DFT results

With PET-OMAD-S (machine-learned potential), we obtain for Ca2AlSb (space group Amm2) a volume of 28 Å³ per atom. Calculations on ordered Sn0.5Ge0.5 (space group #119) (uniaxial [110] strain of +2%) with GFN1-xTB (tight binding) yield a volume of 20 Å³ per atom. In the lab, unstrained NiSi (Pnma) shows a volume of 12.10 Å³/atom (diffraction). With PET-MAD-S 1.6 (machine-learned potential), we obtain for orthorhombic NiSi (space group #62) (biaxially strained by +2% in the (001) plane) a volume of 12 Å³ per atom. In the lab, unstrained TiN (Fm-3m) shows a volume of 9.49 Å³/atom (diffraction). With r2SCAN, we obtain for rock-salt TiN (space group Fm-3m) (+1.5% uniaxial strain along [111]) a volume of 10 Å³ per atom. Calculations on ZnMgGeO4 (space group #24) (uniaxial [010] strain of +2.4%) with PBE yield a volume of 13 Å³ per atom. Calculations on Sc2Zn2O5 (space group #194) (biaxially strained by -1.5% in the (11-20) plane) with PBE yield a volume of 12 Å³ per atom. With GFN1-xTB (tight binding), we obtain for ordered AlSb0.25P0.25As0.5 (space group #6) (uniaxial [001] strain of -0.75%) a volume of 22 Å³ per atom. With LDA, we obtain for Ga2SbBr (space group #187) a volume of 28 Å³ per atom. With PET-OMat-S (machine-learned potential), we obtain for Co5Re3 (space group #25) (biaxially strained by -1.2% in the (010) plane) a volume of 12 Å³ per atom. With PET-OMat-S (machine-learned potential), we obtain for Mg3Cd3Sb4 (space group P-42m) a volume of 31 Å³ per atom. Calculations on Al3In2Sc2N7 (space group #160) (biaxially strained by -2% in the (0001) plane) with PBEsol yield a volume of 10 Å³ per atom. Calculations on Al6GaYN8 (space group #6) with PBEsol yield a volume of 11 Å³ per atom. Measurements on unstrained WO3 (P21/c) find a volume of 13.22 Å³/atom (diffraction). With r2SCAN, we obtain for WO3 (space group #221) (uniaxial [110] strain of -0.5%) a volume of 14 Å³ per atom. In experiments on V2ZnO6 (C2) at ambient pressure, the volume is 11.07 Å³/atom (diffraction). With LDA, we obtain for V2ZnO6 (space group #5) (P = 20 GPa) a volume of 9 Å³ per atom. With SevenNet-l3i5 (machine-learned potential), we obtain for ordered Ta0.5Nb0.5N (space group #150) (uniaxial [1-100] strain of -1.5%) a volume of 12 Å³ per atom. As measured, PtMn3N (Pm-3m) has a volume of 12.53 Å³/atom (diffraction). Calculations on PtMn3N (space group #166) with PBEsol yield a volume of 11 Å³ per atom.